Calculated properties

the study of doping limits (r²SCAN+rVV10, against HSE06's band edges) run on zirconium titanium tin oxide (ZrTiSn2O6) (R3) finished: p-type pinning level E_pin − E_VBM = 0.43 eV
DFT (PBEsol) run on Ti5Ga2 (Imma), (107) surface finished: surface energy σ = 2.0 J m-2
DFT (r2SCAN) run on gallium sulfide (Ga2S3) (C2221), (010) facet finished: surface energy σ = 0.5 J m-2
hybrid DFT (HSE06) run on WMo2Te6 (Pmn21) finished: calculated E_gap = 0.0 eV
r²SCAN+rVV10 run on calcium mercury nitride (Ca2HgN) (Cmcm) finished: enthalpy of formation = -0.9 eV per atom
hybrid DFT (HSE06) run on potassium copper thorium sulfide (K2Cu2ThS4) (C2/m) finished: calculated direct gap Eg^dir = 2.09 eV, calculated band-gap energy (incl. SOC) = 2.09 eV, mass per unit volume = 4.45 g/cm^3, energy above the convex hull of competing phases = 2 meV/atom; vs experiment: band gap 2.17 eV (optical measurement)
DFT (r2SCAN) run on tantalum tungsten nitride (Ta35WN18) (P1), (1-20) facet finished: surface energy σ = 3.0 J m-2
DFT (LDA) run on magnesium aluminum niobium oxide (Mg2AlNbO6) (R3) finished: net spin moment = 0.0 μB per atom
r²SCAN+U+rVV10 run on Cu5ZnRuV6O23 (P21) finished: bulk modulus B0 = 79 GPa
DFT (r2SCAN) run on La2ZnTiO6 (P21/c) finished: enthalpy of formation = -3.3 eV per atom
DFT (r2SCAN) run on cesium lead telluride (Cs2PbTe2) (Ibam) finished: volume per atom = 52 Å3/atom
hybrid DFT (HSE06) run on Ga4As2O9 (Pbam) finished: calculated E_gap = 4.9 eV
DFT (r2SCAN) run on intermetallic Hf8Cu5Pb2 (I4/mmm) (remark: the magnetic order is undecided) finished: net spin moment = 0.0 μB per atom
r²SCAN+rVV10 run on YSn2O3Cl (P4/nmm) finished: calculated E_gap = 1.3 eV
G0W0 from r²SCAN (with r²SCAN's spin-orbit coupling added) run on CaCdS2 (R-3m) finished: calculated G0W0+SOC direct band gap = 4.04 eV, lowest direct bandgap relative to the fundamental bandgap (one-shot GW with spin-orbit interaction) = 0.23 eV
r²SCAN+U run on nickel vanadium oxide (Ni6V2O9) (R-3) finished: bulk modulus B0 = 189 GPa